DFT results

formula & space group & case & theory & result & measured \\
\hline
monoclinic ordered Hf$_{0.5}$Zr$_{0.5}$Cl$_{4}$ & P2 & (001) plane strained biaxially by +1.5% & PBE+D3(BJ) & lattice constant a 6.286 Å; lattice constant b 7.505 Å; lattice constant c 6.305 Å; density 3.271 g/cm³; mean distance to the nearest neighbour 2.389 Å; shortest distance from Zr to its first shell of neighbours 2.324 Å & - \\
orthorhombic InCuLiS$_{3}$ & Imm2 & - & DFT-PBE & lattice constant a 3.601 Å; lattice constant b 4.506 Å; lattice constant c 14.24 Å; density 4.045 g/cm³; mean distance to the nearest neighbour 2.392 Å; shortest distance from Cu to its first shell of neighbours 2.267 Å & - \\
NaAsTe2 & P4/mbm & at 1.5 GPa & DFT-PBEsol & lattice constant a 7.135 Å; lattice constant c 3.856 Å; density 5.974 g/cm³; mean distance to the nearest neighbour 2.949 Å; shortest distance from As to its first shell of neighbours 2.865 Å; longest distance from As to its first shell of neighbours 2.865 Å & - \\
monoclinic In$_{2}$Cu$_{3}$ScO$_{6}$ & C2/m & - & DFT-PBE & lattice constant a 11.78 Å; lattice constant b 3.320 Å; lattice constant c 9.628 Å; density 5.582 g/cm³; mean distance to the nearest neighbour 1.933 Å; β of the conventional cell 117.5 ° & - \\
trigonal PbGe$_{7}$ & P3m1 & at 1 gigapascals & DFT-PBEsol & lattice constant a 4.076 Å; lattice constant c 13.59 Å; density 6.080 g/cm³; mean distance to the nearest neighbour 2.482 Å; shortest distance from Pb to its first shell of neighbours 2.630 Å; longest distance from Pb to its first shell of neighbours 2.697 Å & - \\
Pt3Se4Te2 & P3m1 & - & rVV10 & lattice constant a 3.937 Å; lattice constant c 15.57 Å; density 9.190 g/cm³; mean distance to the nearest neighbour 2.632 Å & - \\
orthorhombic SnZrPb$_{2}$O$_{6}$ & Pmm2 & (010) plane strained biaxially by +1.2% & DFT-PBEsol & lattice constant a 4.158 Å; lattice constant b 8.114 Å; lattice constant c 4.243 Å; density 8.356 g/cm³; mean distance to the nearest neighbour 2.130 Å; shortest distance from Zr to its first shell of neighbours 1.982 Å & - \\
B2 RuSi & - & - & DFT-PBEsol & lattice constant a 2.911 Å; density 8.696 g/cm³; mean distance to the nearest neighbour 2.521 Å & a = 2.9 Å (α, CsCl type), density = 8.5 g/cm³ (β, B2) \\
orthorhombic ordered Hf$_{0.5}$Ti$_{0.5}$Si$_{2}$ & Amm2 & (001) plane strained biaxially by +3% & DFT-PBE & lattice constant a 3.725 Å; lattice constant b 3.721 Å; lattice constant c 13.81 Å; density 5.876 g/cm³; mean distance to the nearest neighbour 2.597 Å; shortest distance from Si to its first shell of neighbours 2.449 Å & - \\
Pb5Se2Te3 & C2/m & +1% biaxial strain in the (001) plane & DFT-PBEsol & lattice constant a 14.23 Å; lattice constant b 6.391 Å; lattice constant c 9.947 Å; density 8.214 g/cm³; mean distance to the nearest neighbour 3.098 Å; shortest distance from Te to its first shell of neighbours 3.167 Å & - \\
monoclinic NbAlO$_{4}$ & - & - & DFT-PBEsol & lattice constant a 12.15 Å; lattice constant b 3.765 Å; lattice constant c 6.471 Å; density 4.333 g/cm³; mean distance to the nearest neighbour 1.861 Å; β of the conventional cell 107.8 ° & a = 12.156, b = 3.735, c = 6.489 Å (X-ray powder diffraction, on the paper's own axes) \\
HfZrSe4 & Pc & +1% biaxial strain in the (010) plane & DFT-PBE & lattice constant a 6.482 Å; lattice constant b 6.679 Å; lattice constant c 6.548 Å; density 6.861 g/cm³; mean distance to the nearest neighbour 2.658 Å; shortest distance from Zr to its first shell of neighbours 2.604 Å & - \\
MnI$_{2}$ & - & two-dimensional structure, +1% uniaxial strain along the shortest lattice vector & DFT-PBEsol & lattice constant a 4.084 Å; lattice constant b 7.021 Å; mean distance to the nearest neighbour 2.854 Å; height between the outermost atoms 3.249 Å; shortest distance from I to its first shell of neighbours 2.854 Å; longest distance from I to its first shell of neighbours 2.860 Å & - \\
monoclinic NbTaSb$_{2}$O$_{10}$ & Pm & (100) plane strained biaxially by -0.75% & DFT-PBEsol & lattice constant a 3.883 Å; lattice constant b 3.798 Å; lattice constant c 12.93 Å; density 5.902 g/cm³; mean distance to the nearest neighbour 1.911 Å; shortest distance from O to its first shell of neighbours 1.845 Å & - \\
HfTiO4 & P-4m2 & at 12 GPa & DFT (r2SCAN) & lattice constant a 3.431 Å; lattice constant c 5.013 Å; density 8.172 g/cm³; mean distance to the nearest neighbour 1.968 Å; shortest distance from Hf to its first shell of neighbours 1.991 Å; longest distance from Hf to its first shell of neighbours 1.991 Å & HfTiO4 (Pbcn) at ambient pressure: density = 7.21 g/cm³ \\
CoPd & P4/mmm & - & DFT-PBEsol & lattice constant a 2.631 Å; lattice constant c 3.683 Å; density 10.77 g/cm³; mean distance to the nearest neighbour 2.618 Å & - \\
Ta3Nb4N7 & I4/mmm & -1% biaxial strain in the (001) plane & DFT-PBE & lattice constant a 3.078 Å; lattice constant c 31.58 Å; density 11.24 g/cm³; mean distance to the nearest neighbour 2.184 Å; shortest distance from Nb to its first shell of neighbours 2.193 Å; longest distance from Nb to its first shell of neighbours 2.374 Å & - \\
Hf$_{2}$SSe$_{2}$Te & - & two-dimensional structure & DFT-PBEsol & lattice constant a 3.708 Å; lattice constant b 6.435 Å; mean distance to the nearest neighbour 2.619 Å; height between the outermost atoms 3.462 Å; shortest distance from Hf to its first shell of neighbours 2.517 Å; longest distance from Hf to its first shell of neighbours 2.880 Å & - \\
HfZrO4 & Pmn21 & - & DFT (r2SCAN) & lattice constant a 3.233 Å; lattice constant b 9.689 Å; lattice constant c 4.843 Å; density 7.307 g/cm³; mean distance to the nearest neighbour 2.085 Å & - \\
stishovite (SiO2) & P42/mnm & at 8 GPa & PBE+D3(BJ) & lattice constant a 4.158 Å; lattice constant c 2.671 Å; density 4.322 g/cm³; mean distance to the nearest neighbour 1.760 Å & SiO2 (stishovite (rutile structure), P42/mnm) at ambient pressure: density = 4.29 g/cm³ (298 K); SiO2 (stishovite, P42/mnm) at ambient pressure: a = 4.18 Å (296 K, X-ray diffraction) \\
Cu2S & I41/amd & +0.75% biaxial strain in the (001) plane & DFT-PBEsol & lattice constant a 6.906 Å; lattice constant c 3.752 Å; density 5.908 g/cm³; mean distance to the nearest neighbour 2.227 Å; shortest distance from S to its first shell of neighbours 2.227 Å; longest distance from S to its first shell of neighbours 2.227 Å & unstrained Cu2S (phase not stated): density = 5.6 g/cm³ (293 to 298 K) \\
B20 AlPt & P2$_{1}$3 & - & DFT (r2SCAN) & lattice constant a 4.877 Å; density 12.71 g/cm³; mean distance to the nearest neighbour 2.603 Å & a = 4.863 Å (FeSi type, powder XRD with LaB6 standard), density = 12.8 g/cm³ (X-ray) \\
Ge2V2Te5 & P-3m1 & - & rVV10 & lattice constant a 4.124 Å; lattice constant c 16.61 Å; density 6.008 g/cm³; mean distance to the nearest neighbour 2.867 Å; shortest distance from Ge to its first shell of neighbours 2.986 Å; longest distance from Ge to its first shell of neighbours 3.022 Å & - \\
Ru3RhCo2Al6 & Cmmm & -0.8% biaxial strain in the (001) plane & DFT (r2SCAN) & lattice constant a 5.796 Å; lattice constant b 17.37 Å; lattice constant c 2.980 Å; density 7.591 g/cm³; mean distance to the nearest neighbour 2.514 Å; shortest distance from Co to its first shell of neighbours 2.496 Å & - \\
orthorhombic NbTa$_{5}$N$_{6}$ & Pmm2 & - & DFT (r2SCAN) & lattice constant a 2.943 Å; lattice constant b 8.662 Å; lattice constant c 5.097 Å; density 13.83 g/cm³; mean distance to the nearest neighbour 2.224 Å & - \\
rhombohedral AlScMgO$_{4}$ & R3m & - & DFT-PBEsol & lattice constant a 3.242 Å; lattice constant c 24.84 Å; density 3.531 g/cm³; mean distance to the nearest neighbour 1.929 Å; shortest distance from Mg to its first shell of neighbours 1.949 Å; longest distance from Mg to its first shell of neighbours 1.979 Å & - \\
rhombohedral HgPSe$_{2}$ & R-3m & at 0.5 gigapascals & DFT-PBE & lattice constant a 3.860 Å; lattice constant c 20.61 Å; density 7.297 g/cm³; mean distance to the nearest neighbour 2.737 Å; shortest distance from P to its first shell of neighbours 2.651 Å; longest distance from P to its first shell of neighbours 2.651 Å & - \\
tetragonal RuMoN & I-4m2 & at 4 gigapascals & DFT (r2SCAN) & lattice constant a 4.128 Å; lattice constant c 8.141 Å; density 10.10 g/cm³; mean distance to the nearest neighbour 2.055 Å; shortest distance from Ru to its first shell of neighbours 2.068 Å; longest distance from Ru to its first shell of neighbours 2.169 Å & - \\
CuAl2B6 & C2/m & -2.4% biaxial strain in the (001) plane & DFT-PBEsol & lattice constant a 8.056 Å; lattice constant b 2.932 Å; lattice constant c 6.302 Å; density 4.092 g/cm³; mean distance to the nearest neighbour 1.901 Å; shortest distance from Al to its first shell of neighbours 2.289 Å & - \\
ZrTi3N4 & C2/m & -1.5% uniaxial strain along [001] & DFT-PBE & lattice constant a 10.21 Å; lattice constant b 3.081 Å; lattice constant c 5.260 Å; density 5.924 g/cm³; mean distance to the nearest neighbour 2.112 Å; shortest distance from N to its first shell of neighbours 2.071 Å & - \\
rhombohedral ordered FeSn$_{0.25}$Si$_{0.75}$ & R3 & under uniaxial strain of +0.5% in the [0001] direction & DFT-PBE & lattice constant a 6.471 Å; lattice constant c 8.298 Å; density 7.058 g/cm³; mean distance to the nearest neighbour 2.346 Å; shortest distance from Sn to its first shell of neighbours 2.532 Å; longest distance from Sn to its first shell of neighbours 2.903 Å & - \\
Si3CO8 & Cmmm & - & DFT-PBEsol & lattice constant a 5.900 Å; lattice constant b 5.938 Å; lattice constant c 5.188 Å; density 4.097 g/cm³; mean distance to the nearest neighbour 1.690 Å & - \\